First-principles data

Crystal & Symmetry & System & Method & Remark & Result & experiment \\
\hline
Al$_{4}$NP$_{2}$As & No. 156 & - & DFT-r2SCAN & - & a-axis length 3.722 Å; c-axis lattice parameter 12.21 Å; crystallographic density D$_{x}$ 2.935 g/cm³; mean nearest-neighbour (NN) spacing 2.201 Å & - \\
BaTiAs$_{2}$O$_{8}$ & No. 147 & +1.5% (0001) biaxial strain & DFT-HSE06 & - & a-axis length 5.219 Å; c-axis lattice parameter 7.591 Å; crystallographic density D$_{x}$ 4.294 g/cm³; mean nearest-neighbour (NN) spacing 1.816 Å; d$_{min}$(O–first shell) 1.660 Å; maximum distance from O to its first-shell neighbors 1.935 Å & - \\
ScTe & No. 194 & +2% (0001) biaxial strain & DFT-r2SCAN & - & a-axis length 4.214 Å; c-axis lattice parameter 13.47 Å; crystallographic density D$_{x}$ 5.531 g/cm³; mean nearest-neighbour (NN) spacing 2.937 Å; d$_{min}$(Sc–first shell) 2.914 Å; maximum distance from Sc to its first-shell neighbors 3.006 Å & unstrained ScTe (P63/mmc): a = 4.097, c = 13.602 Å (293 K, diffraction); unstrained ScTe (hexagonal, P63/mmc): density 5.65 g/cm³ (298 K) \\
Pb$_{5}$Sn$_{2}$Te$_{7}$ & No. 71 & 48% unlike-species pairs, Immm ordering & DFT-r2SCAN & - & a-axis length 4.589 Å; lattice parameter b 6.490 Å; c-axis lattice parameter 32.14 Å; crystallographic density D$_{x}$ 7.518 g/cm³; mean nearest-neighbour (NN) spacing 3.225 Å & - \\
NpI$_{3}$ & No. 176 & - & DFT-PBEsol & not the ground state & a-axis length 8.548 Å; c-axis lattice parameter 4.530 Å; crystallographic density D$_{x}$ 7.158 g/cm³; mean nearest-neighbour (NN) spacing 3.206 Å & NpI3 (orthorhombic, Cmcm): density 6.82 g/cm³ \\
BaSrAu$_{3}$ & No. 38 & at a pressure of 2 GPa & DFT-r2SCAN & - & a-axis length 4.666 Å; lattice parameter b 4.118 Å; c-axis lattice parameter 29.05 Å; crystallographic density D$_{x}$ 9.709 g/cm³; mean nearest-neighbour (NN) spacing 2.987 Å; d$_{min}$(Au–first shell) 2.694 Å & - \\
CoNi$_{4}$Cu$_{3}$ & No. 10 & -1% (001) biaxial strain & DFT-PBEsol & - & a-axis length 4.255 Å; lattice parameter b 2.434 Å; c-axis lattice parameter 8.165 Å; crystallographic density D$_{x}$ 9.509 g/cm³; mean nearest-neighbour (NN) spacing 2.431 Å; d$_{min}$(Co–first shell) 2.424 Å & - \\
SrFe$_{2}$Se$_{6}$ & No. 162 & - & DFT-PBEsol & doubtful: the cell's symmetry or starting geometry may have kept it from a lower structure & a-axis length 6.495 Å; c-axis lattice parameter 5.551 Å; crystallographic density D$_{x}$ 5.513 g/cm³; mean nearest-neighbour (NN) spacing 2.437 Å; d$_{min}$(Fe–first shell) 2.349 Å; maximum distance from Fe to its first-shell neighbors 2.349 Å & - \\
O & No. 12 & - & r2SCAN+D3(BJ) & - & a-axis length 8.231 Å; lattice parameter b 5.922 Å; c-axis lattice parameter 4.104 Å; crystallographic density D$_{x}$ 2.341 g/cm³; angle β between the conventional lattice vectors a and c 114.8 degrees & O2 (solid, Pm-3n): density 1.359 g/cm³ (54.36 K, solid at melting point) \\
Co3Pd & P63/mmc & no spin & DFT-r2SCAN & - & a-axis length 5.063 Å; c-axis lattice parameter 4.070 Å; crystallographic density D$_{x}$ 10.41 g/cm³; mean nearest-neighbour (NN) spacing 2.441 Å & - \\
Fe3Ni5 & P4/mmm & at 6 GPa & DFT-r2SCAN & - & a-axis length 2.477 Å; c-axis lattice parameter 13.93 Å; crystallographic density D$_{x}$ 8.961 g/cm³; mean nearest-neighbour (NN) spacing 2.460 Å; d$_{min}$(Fe–first shell) 2.473 Å; maximum distance from Fe to its first-shell neighbors 2.481 Å & - \\
sodium indium bismuth iodide (Na2InBiI6) & R3 & -0.5% isotropic strain within the (0001) plane & DFT-HSE06 & - & a-axis length 8.077 Å; c-axis lattice parameter 22.58 Å; crystallographic density D$_{x}$ 4.418 g/cm³; mean nearest-neighbour (NN) spacing 3.149 Å; d$_{min}$(In–first shell) 3.407 Å; maximum distance from In to its first-shell neighbors 3.496 Å & - \\
HfMo3Se2Te6 & P3m1 & -2.4% uniaxial strain along [0001] & r2SCAN+rVV10 & - & a-axis length 3.579 Å; c-axis lattice parameter 27.13 Å; crystallographic density D$_{x}$ 7.670 g/cm³; mean nearest-neighbour (NN) spacing 2.697 Å; d$_{min}$(Te–first shell) 2.724 Å; maximum distance from Te to its first-shell neighbors 2.861 Å & - \\
ordered Cd$_{0.4}$Zn$_{0.6}$Se$_{0.6}$Te$_{0.4}$ & No. 160 & at a pressure of 2 GPa & DFT-HSE06 & - & a-axis length 4.214 Å; c-axis lattice parameter 52.17 Å; crystallographic density D$_{x}$ 5.668 g/cm³; mean nearest-neighbour (NN) spacing 2.550 Å; d$_{min}$(Se–first shell) 2.439 Å; maximum distance from Se to its first-shell neighbors 2.628 Å & - \\
Ti$_{8}$C$_{2}$N$_{3}$ & No. 12 & at a pressure of 3 GPa & DFT-r2SCAN & - & a-axis length 10.45 Å; lattice parameter b 6.020 Å; c-axis lattice parameter 5.150 Å; crystallographic density D$_{x}$ 4.898 g/cm³; mean nearest-neighbour (NN) spacing 2.080 Å; d$_{min}$(C–first shell) 2.090 Å & - \\
foordite (SnNb$_{2}$O$_{6}$) & - & +3% (001) biaxial strain & DFT-r2SCAN & - & a-axis length 17.69 Å; lattice parameter b 5.036 Å; c-axis lattice parameter 5.470 Å; crystallographic density D$_{x}$ 5.462 g/cm³; mean nearest-neighbour (NN) spacing 1.922 Å; d$_{min}$(Nb–first shell) 1.843 Å & SnNb2O6 (C2/c): a = 17.12 Å (film, 20 nm, X-ray diffraction, on the paper's own axes) \\
Fe$_{3}$N$_{2}$ & No. 139 & FM & DFT-r2SCAN & - & a-axis length 2.855 Å; c-axis lattice parameter 11.82 Å; crystallographic density D$_{x}$ 6.744 g/cm³; mean nearest-neighbour (NN) spacing 1.951 Å & - \\
Fe$_{4}$CoAl$_{2}$ & No. 166 & at a pressure of 6 GPa & DFT-PBEsol & - & a-axis length 3.922 Å; c-axis lattice parameter 17.12 Å; crystallographic density D$_{x}$ 7.345 g/cm³; mean nearest-neighbour (NN) spacing 2.369 Å; d$_{min}$(Al–first shell) 2.409 Å; maximum distance from Al to its first-shell neighbors 2.800 Å & - \\
In4Ga2Te3Se3 & P3m1 & - & HSE06+D3 & - & a-axis length 4.093 Å; c-axis lattice parameter 25.96 Å; crystallographic density D$_{x}$ 5.373 g/cm³; mean nearest-neighbour (NN) spacing 2.658 Å; d$_{min}$(In–first shell) 2.613 Å; maximum distance from In to its first-shell neighbors 2.792 Å & - \\
CH$_{3}$Cl$_{3}$Sn & No. 62 & at a pressure of 1 GPa & HSE06+D3 & - & a-axis length 6.186 Å; lattice parameter b 9.487 Å; c-axis lattice parameter 10.23 Å; crystallographic density D$_{x}$ 2.655 g/cm³; mean nearest-neighbour (NN) spacing 1.677 Å; d$_{min}$(H–first shell) 1.086 Å & CH3Cl3Sn (Pnma): a = 6.411, b = 9.564, c = 10.637 Å (293 K, diffraction, on the paper's own axes) \\
LaAlSe$_{2}$ & No. 8 & at a pressure of 3 GPa & DFT-HSE06 & - & a-axis length 8.258 Å; lattice parameter b 8.323 Å; c-axis lattice parameter 5.872 Å; crystallographic density D$_{x}$ 5.697 g/cm³; mean nearest-neighbour (NN) spacing 2.603 Å; d$_{min}$(Al–first shell) 2.407 Å & - \\
Hf4Ni7Ge6 & Im-3m & at 2.5 GPa & DFT-r2SCAN & - & a-axis length 7.803 Å; crystallographic density D$_{x}$ 10.91 g/cm³; mean nearest-neighbour (NN) spacing 2.505 Å; mean distance between the Ni site and its first-shell neighbors 2.633 Å & - \\
Hf$_{3}$RhFe$_{2}$Al$_{3}$ & No. 189 & - & DFT-r2SCAN & - & a-axis length 7.043 Å; c-axis lattice parameter 3.301 Å; crystallographic density D$_{x}$ 9.733 g/cm³; mean nearest-neighbour (NN) spacing 2.590 Å & - \\
Si5C2Sn3 & Cm & +1% uniaxial strain along [010] & DFT-r2SCAN & - & a-axis length 13.69 Å; lattice parameter b 3.345 Å; c-axis lattice parameter 10.00 Å; crystallographic density D$_{x}$ 4.588 g/cm³; mean nearest-neighbour (NN) spacing 2.148 Å & - \\